Computed values

Compound, Symmetry, System, Functional, Remark, Result, observed
CaAuZn2Ge, "I4mm, No. 107", -, DFT (r2SCAN), -, DOS within ~0.2 eV of E_F 0.299 states/eV per atom, -
CaMgPH, "R-3m, No. 166", -, SevenNet-l3i5 (machine-learned potential), -, lowest zone-center optical phonon frequency (negative if imaginary) 111.4 cm⁻¹, -
ordered LaTe0.5S0.5, "P63/mmc, No. 194", -, DFT (r2SCAN), -, DOS within ~0.2 eV of E_F 0.339 states/eV per atom, -
AgCu3Al4, "Cmmm, No. 65", -, r2SCAN+SOC, -, DOS within ~0.2 eV of E_F 0.234 states/eV per atom, -
ordered Mg0.25Cd1.75C, "P-43m, No. 215", -, DFT (r2SCAN), -, formation energy 0.91 eV atom⁻¹, -
Pt2CuGa, "Cmmm, No. 65", -, DFT-PBEsol, -, cell volume per atom 13.8 Å³/atom, -
ordered Mg0.2Hg0.4Zn0.4Se, "I-4m2, No. 119", -, DFT-PBEsol, without LO-TO splitting, maximum zone-center phonon frequency (no LO-TO splitting) 309 cm⁻¹, -
Ru2PdPtO8, Immm, -, r2SCAN+SOC, -, DOS within ~0.4 eV of E_F 0.563 states/eV per atom, -
NaCdPO4, I-4, -3% biaxial strain in the (100) plane, DFT-PBEsol, -, theoretical band gap 3.16 eV, -
CoPt2Ni, "P2/m, No. 10", +1.2% biaxial strain parallel to (001), DFT (LDA), -, "DOS within ~0.2 eV of E_F 1.315 states/eV per atom; ⟨v_F⟩ 2.914 10⁵ m/s; spin polarization near E_F -64.53 %; largest atomic spin magnetic moment 1.810 μ_B; energy relative to the unstrained structure 5.625 meV/atom; average in-plane normal stress (+ tensile, − compressive) 5.865 GPa", -
yttrium niobate, "Cmmm, No. 65", -, DFT-PBEsol, -, transverse sound velocity v_t of the polycrystalline aggregate 3.862 km/s; Debye temperature Θ_D from the average sound velocity 546.1 K, -
ordered Mg0.2Cd0.2Zn0.6Se, "R3m, No. 160", lattice fixed to that of MgCdZn3S5, SG4, -, theoretical E_g^dir 1.480 eV, -
hafnium silicate, "P4/nbm, No. 125", -, DFT (r2SCAN), doubtful: two programs disagree under PBEsol, formation energy -3.31 eV atom⁻¹, "HfSiO4 (I41/amd): formation enthalpy = -2050 kJ/mol, or -3.542 eV/atom (powder, 298 K, drop solution calorimetry)"
Al2BAs3, "P3m1, No. 156", uniaxial strain ε = -0.5% along [0001], DFT (LDA), -, energy relative to the unstrained structure 0.290 meV/atom; uniaxial tensile stress (negative in compression) -0.905 GPa, -
CsKNaLuF6, I-4, -, AM05, doubtful: it includes the strain energy of another functional's geometry, formation energy -3.24 eV atom⁻¹, -
SnC5Si2, Amm2, -, hybrid DFT (HSE06), -, DOS within ~0.2 eV of E_F 0.155 states/eV per atom, -